With the study of a defect (r2SCAN+rVV10, against HSE06's band edges), we obtain for interstitial H in Sn5Se4 (P21/c) a formation energy of the defect with the Fermi level at mid-gap, under growth conditions that favour it of 1.11 eV.
With r2SCAN+rVV10, we obtain for α-ZnC2O4·2H2O a density of 2.72 g/cm3, an energy relative to competing phases of 35 meV per atom and a cohesive energy of the solid of 4.57 eV/atom.
Calculations on KNa2BN2 (I4/mmm) with r²SCAN yield a density of 2.26 g/cm3, an energy relative to competing phases of -36 meV per atom and a cohesive energy of the solid of 3.78 eV/atom.
With r²SCAN, we obtain for the (0 1 1) surface plane of Hf24PbSi15 (Imm2) a γ_surf of 2.0 J m-2.
With r²SCAN, we obtain for Pu2In (P6_3/mmc) a mean atomic volume of 28 Å3/atom.
Calculations on Bi24V2O41 (P222) with HSE06 yield a calculated bandgap energy of 2.8 eV.
Calculations on LaPd6Te2 (I4mm) with r²SCAN yield a density of 9.35 g/cm3, an energy relative to competing phases of 95 meV per atom, a cohesive energy of the solid of 4.21 eV/atom and a D(EF) of 0.40 per eV per atom.
Calculations on Hg2GeSiP4 (I-4) with HSE06 yield a calculated direct gap Eg^dir of 1.42 eV and a bandgap calculated with spin–orbit coupling (SOC) of 1.41 eV.
Calculations on tin dissolved at low concentration in Ta4C2N (R-3m) with r²SCAN yield an E_sol(Sn) of 2.73 eV, a heat of solution of tin at its solubility limit of 2.73 eV and a change in crystal volume on incorporating a single tin impurity of 2.9 Å^3.
With r2SCAN+U, we obtain for Mg2FeF6 (P42/mnm) a calculated bandgap energy of 3.6 eV.
Calculations on the (1 1 1) surface plane of K3BP2 (C2/c) with r2SCAN+rVV10 yield a γ_surf of 0.3 J m-2.
With BEEF-vdW, on RPBE's structures, we obtain for the (0001) surface plane of TiRhZn (P-3m1) a C adsorption energy (BEEF-vdW) of 2.08 eV, an adsorption energy ΔE_ads of CH3 calculated with the BEEF-vdW functional of 0.52 eV and a ΔE_C* − ΔE_CH3* (BEEF-vdW) of 1.56 eV.
Calculations on AlSb15Br48 (Cm) with HSE06+D3 yield a mean atomic volume of 32 Å3/atom.
Calculations on GaZr4N3 (P6_3/mmc) with r²SCAN yield a formation energy of -1.6 eV/atom.
Calculations on trigonal Fe3B7O13I boracite with r²SCAN yield a density of 4.19 g/cm3, an energy relative to competing phases of -14 meV per atom and a cohesive energy of the solid of 6.19 eV/atom.
With HSE06, we obtain for orthorhombic gadolinium aluminate a calculated direct gap Eg^dir of 6.83 eV and a bandgap calculated with spin–orbit coupling (SOC) of 6.63 eV. Experiment gives it an optical gap of 7.08 eV (host exciton energy).